Computed values

GGA-PBEsol gives defect chalcopyrite HgAl2S4 (external pressure of 2 GPa) an a-axis lattice constant of 5.428 angstrom, a lattice parameter c of 10.10 angstrom, a theoretical density of 4.274 g/cm^3 and a ⟨d_NN⟩ of 2.292 angstrom. Experiment gives HgAl2S4 (I-4) at ambient pressure a = 5.488, c = 10.26 Å. Experiment gives HgAl2S4 (tetragonal, chalcopyrite type, I-4) at ambient pressure a density of 4.11 g/cm³ (X-ray density).

r²SCAN gives monoclinic LaTaO4 ([010] axis strained uniaxially by +1%) an a-axis lattice constant of 7.652 angstrom, a unit-cell parameter b of 5.632 angstrom, a lattice parameter c of 7.796 angstrom, a theoretical density of 7.743 g/cm^3, a ⟨d_NN⟩ of 2.034 angstrom and a shortest O–neighbor distance in the first coordination shell of 1.923 angstrom. In experiments on LaTaO4 (monoclinic P21/c), a = 7.701, b = 5.561 Å (ceramic, powder XRD, on the paper's own axes).

GGA-PBE gives rhombohedral Co1 Ni1 O2 (space group R-3m, No. 166) ((11-20) biaxial strain, ε = -2.4%) an a-axis lattice constant of 2.887 angstrom, a lattice parameter c of 14.78 angstrom, a theoretical density of 6.791 g/cm^3, a ⟨d_NN⟩ of 2.050 angstrom, a shortest Co–neighbor distance in the first coordination shell of 2.047 angstrom and a maximum first-shell Co–neighbour separation r_max of 2.135 angstrom.

GGA-PBE predicts that hexagonal Ge3 Si1 (space group P-6m2, No. 187) has an a-axis lattice constant of 4.002 angstrom, a lattice parameter c of 13.18 angstrom, a theoretical density of 4.467 g/cm^3 and a ⟨d_NN⟩ of 2.439 angstrom.